{"compound": "Al1 As1 Ga1 N1", "space_group": "I-4m2, No. 119", "method": "PBE", "ρ [g/cm³]": 4.645, "mean nearest-neighbour distance [angstrom]": 2.117, "a-axis length [angstrom]": 7.207, "c [angstrom]": 10.22}
{"compound": "Ag1 Pd1 Sn1", "space_group": "I4/mmm, No. 139", "system": "fixed AgAuSn cell", "method": "PBEsol", "density of electronic states g(E) within roughly 0.2 eV on either side of the Fermi level [states/eV per atom]": 0.432}
{"compound": "rutile stannic oxide", "method": "r2SCAN+D3(BJ)", "lowest optical phonon frequency at Γ (imaginary shown as negative) [cm^-1]": 112.7}
{"compound": "Ge2 Nb1 Si2 Ti3", "space_group": "Pmmm, No. 47", "system": "at p = 5 GPa", "method": "PBEsol", "volume per atom [Å^3/atom]": 14.7}
{"compound": "Eu1 O9 Si4", "space_group": "P-6c2, No. 188", "method": "PBE+U", "volume per atom [Å^3/atom]": 12.3}
{"compound": "bcc iron", "space_group": "Im-3m, No. 229", "system": "+4.5% (111) biaxial strain", "method": "PBEsol", "volume per atom [Å^3/atom]": 11.5, "lab value": "unstrained Fe (Im-3m): volume = 11.64 Å³/atom (10 K, diffraction)"}
{"compound": "Ag2 Na1", "space_group": "Fd-3m, No. 227", "method": "PBE", "volume per atom [Å^3/atom]": 21.5, "lab value": "volume = 20.72 Å³/atom (diffraction)"}
{"compound": "titanium monoselenide", "space_group": "Pm-3m, No. 221", "method": "WC+SOC", "density of electronic states g(E) within roughly 0.4 eV on either side of the Fermi level [states/eV per atom]": 0.613}
{"compound": "RhBi2", "space_group": "P21/c", "method": "r2SCAN+rVV10", "density of electronic states g(E) within roughly 0.4 eV on either side of the Fermi level [states/eV per atom]": 0.295}
{"compound": "Ga1 N3 Sc1 Y1", "space_group": "P3m1, No. 156", "system": "fixed YScInN3 cell", "method": "PBE0", "calculated band gap [eV]": 2.77}
{"compound": "CsZnF3", "space_group": "Pm-3m", "method": "PET-MAD-S 1.6 (machine-learned potential)", "ΔHf [eV per atom]": -2.77}
{"compound": "yellow thallium(I) iodide", "method": "LDA", "volume per atom [Å^3/atom]": 34.6, "lab value": "volume = 38.86 Å³/atom (diffraction)"}
{"compound": "Li2 O8 V3 W1", "space_group": "C2/c, No. 15", "method": "PBE+U", "total magnetic moment per atom [μB/atom]": 0.07}
{"compound": "Br5 Cl1 Rb6", "space_group": "C2/m, No. 12", "system": "-1% (100) biaxial strain", "method": "MACE-MPA-0 (machine-learned potential)", "volume per atom [Å^3/atom]": 35.5}
{"compound": "Bh CoPt", "space_group": "P-6m2, No. 187", "method": "EAM (force field)", "volume per atom [Å^3/atom]": 12.7, "lab value": "CoPt (P4/mmm): volume = 13.34 Å³/atom (diffraction)"}
{"compound": "Cd1 Pb1 S2", "space_group": "Pmn21, No. 31", "method": "PBEsol", "volume per atom [Å^3/atom]": 23.6}
{"compound": "Cd1 In2 Se2 Te2", "space_group": "C2, No. 5", "system": "-1.5% uniaxial strain parallel to [100]", "method": "HSE06", "calculated minimum direct energy gap [eV]": 1.194}
{"compound": "LiBaH3", "space_group": "Pm-3m", "method": "PBEsol", "polycrystalline shear modulus in the Voigt-Reuss-Hill approximation [GPa]": 42.59, "E_Hill [GPa]": 95.28, "second-order elastic constant C11 [GPa]": 95.21, "second-order elastic constant C12 [GPa]": 14.84, "second-order elastic constant C44 [GPa]": 44.27}
{"compound": "Al1 In1 P1 Sb1", "space_group": "Pmm2, No. 25", "system": "-3% uniaxial strain parallel to [001]", "method": "PBEsol", "maximum first-shell bond length around phosphorus [angstrom]": 2.575, "mean lateral strain ε_lat [%]": 1.050}
{"compound": "Cd3 Pt3 Sb1 Sn1", "space_group": "Pm, No. 6", "method": "PBE", "minimum first-shell distance around Sn [angstrom]": 2.630, "maximum first-shell bond length around tin [angstrom]": 2.786}
{"compound": "Al1 Ga4 P5", "space_group": "I-4m2, No. 119", "method": "PBEsol", "hole effective mass mh* harmonically averaged over directions [m0]": 0.222}
{"compound": "Co1 Ni1 Ru1 Ta1", "space_group": "F-43m, No. 216", "method": "PBE+rVV10L", "ΔHf [eV per atom]": -0.03}
{"compound": "Cd2 Hg3 S3 Te3 Zn1", "space_group": "Cm, No. 8", "system": "+0.5% (001) biaxial strain", "method": "r2SCAN", "maximum first-shell bond length around tellurium [angstrom]": 2.831, "perpendicular strain ε⊥ along the (001) normal [%]": -0.398}
{"compound": "TiNiSi", "space_group": "F-43m", "method": "PBEsol", "a-axis length [angstrom]": 5.517, "ρ [g/cm³]": 5.326, "mean nearest-neighbour distance [angstrom]": 2.389}